First-principles data

When tetragonal SrSnO3 (space group I4/mcm) (+3% biaxial strain in the (100) plane) is calculated with HSE06@PBE, the calculated band gap is 2.90 eV. When unstrained SrSnO3 (Pnma) is measured, the band gap is 4.1 eV.

We ran GFN1-xTB (tight binding) on Ru (remark: without LO-TO splitting) and found that its highest zone-center phonon is 199 cm-1.

When TaTi3Si4 (tantalum titanium silicide) (space group Pmmm) (+1.6% uniaxial strain along [100], other dimensions held) is calculated with DFT-LDA, the density of states within about 0.2 eV of the Fermi level is 0.582 states/eV per atom, the energy relative to the unstrained cell is 2.818 meV/atom and the uniaxial stress, positive in tension is 3.949 GPa.

We ran DFT (PBEsol) on Sc2InGaO6 (scandium indium gallium oxide) (space group R3) (-1% uniaxial strain along [0001]) and found that its calculated smallest direct gap is 3.385 eV.

When Ge3Si3N8 (space group C2) is calculated with r2SCAN meta-GGA (remark: doubtful), the hole mass (harmonic mean over directions) is 1.445 m_e.

When cuprite Cu2O (+2.4% biaxial strain in the (111) plane, other dimensions held) is calculated with r²SCANh, the calculated band gap is 1.44 eV. As measured, unstrained Cu2O (cuprite, Pn-3m) has a band gap of 2.06 eV.

We ran r2SCAN meta-GGA on D022 VAl3 (+3.6% biaxial strain in the (001) plane, other dimensions held) and found that its lowest optical phonon at the zone centre (negative if imaginary) is 207.9 cm⁻¹.

When antifluorite Li2S (+2.4% biaxial strain in the (110) plane) is calculated with DFT-LDA, the calculated band gap is 3.09 eV.

We ran DFT-LDA on the Ni-Fe compound Ni3Fe4 (space group C2/m) and found that its magnetic moment is 1.55 μB/atom.

We ran DFT (PBE) on RuNiAl2 (space group P4/mmm) (-0.8% uniaxial strain along [001]) and found that its lowest optical phonon at the zone centre (negative if imaginary) is 159.2 cm⁻¹.

We ran DFT (PBE) on InGaAlAs3 (indium gallium aluminum arsenide) (space group P3m1) (-1.5% biaxial strain in the (0001) plane) and found that its energy relative to the unstrained cell is 5.087 meV/atom and its mean in-plane stress, positive in tension is -2.089 GPa.

When MgCd2HgTe4 (space group Cm) (+1.2% uniaxial strain along [001]) is calculated with WC, the hole mass (harmonic mean over directions) is 0.168 m_e, the energy relative to the unstrained cell is 0.533 meV/atom and the uniaxial stress, positive in tension is 0.417 GPa.